First-principles data

With SevenNet-l3i5 (machine-learned potential), we obtain for Mn3Pb [P63/mmc] (at a pressure of 2 GPa) an average volume per atom of 14.7 Å³ per atom. With r2SCAN, we obtain for CsLiTlBi [R3m] an average volume per atom of 37.8 Å³ per atom. Calculations on Co4Pd3Pt2 [C2/m] with EAM (force field) yield an average volume per atom of 13.2 Å³ per atom. With PBEsol, we obtain for WAlO4 [Cm] an average volume per atom of 10.2 Å³ per atom. When WAlO4 (C2/m) is measured, the volume is 9.78 Å³/atom (diffraction). Calculations on Sr2Sc2O5 [P4/mmm] with rigid-ion Morse (force field) yield an average volume per atom of 14.8 Å³ per atom. Calculations on Al2TeS4 [C2/m] with PET-OMat-S+D3(BJ) (machine-learned potential) yield an average volume per atom of 22.5 Å³ per atom. With PBEsol, we obtain for SnSi4Ge4C [Cm] (biaxial ε_∥ = +1.5%, (100) plane) an average volume per atom of 20.2 Å³ per atom. Calculations on HgGaSbS [R3m] with SevenNet-l3i5 (machine-learned potential) yield an average volume per atom of 28.6 Å³ per atom. With PBEsol, we obtain for In2Ga3P4As [Cm] (at a pressure of 2 GPa) an average volume per atom of 22.0 Å³ per atom. With PBEsol, we obtain for La2Ni4P3 [I-4m2] an average volume per atom of 15.9 Å³ per atom. With PET-OMat-S (machine-learned potential), we obtain for Ca2LaInS4 [P2/m] an average volume per atom of 25.8 Å³ per atom. With PBEsol, we obtain for Ga2Al2BAs5 [Cm] (Cm chemical order, 53% hetero-pairs) (remark: doubtful: it relaxed to a cell whose proportions differ from the given one's by over 8%) an average volume per atom of 20.9 Å³ per atom. With HSE06, we obtain for wolframite-type ScTaO4 [P2/c] (+2.4% uniaxial strain along [010]) an average volume per atom of 11.8 Å³ per atom. With r2SCAN+rVV10, we obtain for C12O12Ru4S4 [I-43m] an average volume per atom of 15.5 Å³ per atom. With SCAN+rVV10, we obtain for NaBaTiBiO6 [F-43m] an average volume per atom of 13.2 Å³ per atom. With LDA, we obtain for CuN2 [R-3m] an average volume per atom of 8.6 Å³ per atom. Calculations on Mg5Ni3O8 [R-3m] (parallel spin alignment) with PBEsol yield an average volume per atom of 9.1 Å³ per atom. Calculations on La3Co7Pd2 [R-3m] with PET-OMat-S (machine-learned potential) yield an average volume per atom of 16.4 Å³ per atom. With GFN1-xTB (tight binding), we obtain for GaB4As3P2 [R3m] an average volume per atom of 14.5 Å³ per atom. With PBEsol, we obtain for B2 AlFe an average volume per atom of 11.5 Å³ per atom. Measurements on it find a volume of 12.32 Å³/atom (diffraction). Calculations on Zr2CuAsP [P3m1] (at a pressure of 2.5 GPa) with PBEsol yield an average volume per atom of 16.5 Å³ per atom. With PET-OMAD-S (machine-learned potential), we obtain for NaBiTi2O6 [R3] (biaxial ε_∥ = +1.2%, (0001) plane) an average volume per atom of 11.8 Å³ per atom. Calculations on SiC [P3m1] ([1-100] axis strained uniaxially by -2%) with r2SCAN yield an average volume per atom of 10.2 Å³ per atom. In experiments on unstrained SiC (27-layer polytype, R3m), the volume is 10.34 Å³/atom (diffraction). With SevenNet-l3i5+D3(BJ) (machine-learned potential), we obtain for GaScO3 [R3m] an average volume per atom of 11.7 Å³ per atom.